{"compound": "Zn2SnO4", "space_group": "Pbam", "method": "PBEsol", "shear modulus (VRH average) [GPa]": 60.26, "VRH-averaged elastic modulus E [GPa]": 160.8}
{"compound": "ThCd3", "space_group": "P63/mmc", "method": "r2SCAN", "average DOS within approximately ±0.2 eV of the Fermi level [states/eV per atom]": 0.475}
{"compound": "CdHgTe2", "space_group": "P3m1", "system": "neutral Hg-on-Cd antisite, 36-atom cell, from the pure elements", "method": "r2SCAN", "E_form [eV]": 0.76}
{"compound": "Li2ScAg2", "space_group": "C2/m", "system": "(110) slab, 10.4 Å film", "method": "PBE", "remark": "doubtful: it includes the strain energy of another functional's geometry", "surface energy [J m-2]": 0.89}
{"compound": "PdAg3", "space_group": "P-6m2", "system": "(11-20) slab, 8.5 Å film", "method": "PBE", "work function Φ [eV]": 4.25}
{"compound": "B2 YRh", "space_group": "Pm-3m", "method": "MACE-MPA-0 (machine-learned potential)", "V/N [Å³/atom]": 20.3, "expt.": "volume 19.77 Å³/atom (diffraction)"}
{"compound": "ordered SnS0.5Te0.5", "space_group": "Cm", "system": "(010) slab, 6.4 Å film", "method": "PET-OMat-S (machine-learned potential)", "surface energy [J m-2]": 0.32}
{"compound": "RbNbO3", "space_group": "P4mm", "system": "neutral Rb vacancy, 30-atom cell", "method": "RPBE", "remark": "doubtful", "net spin magnetization integrated over the cell [μ_B]": 0.001, "largest atomic spin magnetic moment [μ_B]": 0.000}